Calculated properties

With r2SCAN+rVV10, we obtain for BiCuSe2 in Fd-3m a density of 8.11 g/cm³ and a cohesive energy of 3.25 eV/atom.
With a calculation of the electrons' pair interaction (RPA screening on LDA's bands, with Morel-Anderson retardation), we obtain for ScBeSi in P-6m2 a Coulomb repulsion μ* for phonons of 25 meV of 0.10.
Calculations on MgSnSb2 in I-42d (temperature: 300) with Boltzmann equation in r2SCAN yield a mean lattice thermal conductivity at 300 K by the Boltzmann equation in r2SCAN of 9.72 W/(m K), a lattice thermal conductivity in its worst direction at 300 K by the Boltzmann equation in r2SCAN of 9.58 W/(m K), a ratio of the best direction's lattice thermal conductivity to the worst's at 300 K by the Boltzmann equation in r2SCAN of 1.04, a mean width of the phonons, as a share of their frequency, at 300 K by the Boltzmann equation in r2SCAN of 0.89 % and a share of the lattice thermal conductivity that is tunnelling between modes at 300 K by the Boltzmann equation in r2SCAN of 0.80 %.
With r2SCAN, we obtain for the (211) surface of Pd3PtHg4 in I4/mmm a surface energy of 0.97 J/m².
Calculations on BeP2 in P21/c with r2SCAN yield an electronic permittivity by r2SCAN of 8.52.
With Boltzmann equation in r2SCAN, we obtain for ordered Ga0.25Al0.75N in P-43m (temperature: 300) a mean lattice thermal conductivity in r2SCAN at 300 K of 123.2 W/(m K), a lattice thermal conductivity in its worst direction at 300 K by the Boltzmann equation in r2SCAN of 123.15 W/(m K), a ratio of the best direction's lattice thermal conductivity to the worst's at 300 K by the Boltzmann equation in r2SCAN of 1.00, a mean width of the phonons, as a share of their frequency, at 300 K by the Boltzmann equation in r2SCAN of 0.30 % and a share of the lattice thermal conductivity that is tunnelling between modes at 300 K by the Boltzmann equation in r2SCAN of 1.00 %.
With r2SCAN+rVV10, we obtain for AlSb in Pbam a magnetic moment of 0.00 μB per atom.
With TASK, we obtain for InSiAsS in R3m a calculated excess of the least direct gap over the band gap in TASK of 0.48 eV.
Calculations on cubic SrTiO3 in Pm-3m with r2SCANh yield an electronic permittivity of 5.23, a lowest optical vibration at Γ of -85 cm⁻¹ and a highest vibration at Γ, with the longitudinal shift of 788 cm⁻¹. As measured, it has an electronic permittivity of 5.8 (powder, infrared reflectivity fit).
With vdW-DF3-opt2, we obtain for Ti2Nb2C3Br2 in P-3m1 a volume of 14.2 Å³ per atom.
With r2SCAN, we obtain for CoSbS in Pca21 a magnetic moment of 0.00 μB per atom.
Calculations on MgMnGe in P4/nmm with r2SCAN yield a bulk modulus of 67 GPa.
Calculations on SiP in R3m with r2SCAN+rVV10 yield a density of 2.38 g/cm³, an energy above competing phases of -39 meV/atom and a cohesive energy of 4.35 eV/atom. When SiP (Cmc21) is measured, the density is 2.4 g/cm³ (powder).
Calculations on KSrGeNbO6 in F-43m with r2SCAN yield a volume of 11.8 Å³ per atom.
Calculations on Nd3Ni2B2N3 in I4/mmm with r2SCAN yield a bulk modulus of 168 GPa.
With r2SCAN, we obtain for Mg5Tl2Ga in I4/mcm a width of the hyperbolic range of photon energy of 0.00 eV, a chroma C* of 1, a lightness L* of 92, a redness a* of 0.00, a yellowness b* of 1 and a least plasma energy over polarisations of 5.27 eV.